Simulation summary

Compound  Space group  measured  Method  Remark  Result
KNbO2  R-3m, rhombohedral  -  DFT-r2SCAN  -  theoretical least direct gap 1.78 eV
Cu4NbS4Cl  I-4, tetragonal  -  DFT-HSE06  -  theoretical least direct gap 2.59 eV
Cs2TlMoF6  Fm-3m  -  r2SCAN+U  -  theoretical least direct gap 4.04 eV
TaON  Pca21, orthorhombic  TaON (C2/m): smallest direct gap = 2.59 eV (powder, optical)  DFT-r2SCAN  -  theoretical least direct gap 2.17 eV
LiFeSiO4  Pc, monoclinic  -  r2SCAN+U  -  theoretical least direct gap 3.30 eV
Bi2ZnTiO6  P4mm, tetragonal  -  HSE06+D3  -  theoretical least direct gap 3.44 eV; density 8.02 g/cm³; energy above competing phases 67 meV/atom
chalcopyrite LiGaTe2  -  band gap = 2.31 eV (chalcopyrite)  DFT-HSE06  -  theoretical least direct gap 2.57 eV
CsPrZnTe3  Cmcm  band gap = 2.12 eV (orthorhombic, approximate)  DFT-HSE06  4f levels left out  theoretical least direct gap 2.07 eV
RbPt2RhS6  P-31m, trigonal  -  DFT-HSE06  -  theoretical least direct gap 2.67 eV
LiCoPdF6  P-31c, trigonal  -  DFT-PBE  -  theoretical least direct gap 0.87 eV
As3O3Br3  P-31m, trigonal  -  DFT-HSE06  -  theoretical least direct gap 3.87 eV
infinite-layer SrCuO2  P4/mmm, tetragonal  SrCuO2 (Cmcm): optical gap = 1.42 eV (roughly, for light polarised along the Cu–O chains, at 300 K, by optical absorption and photoreflectance, on a single crystal)  DFT-HSE06  -  theoretical least direct gap 2.69 eV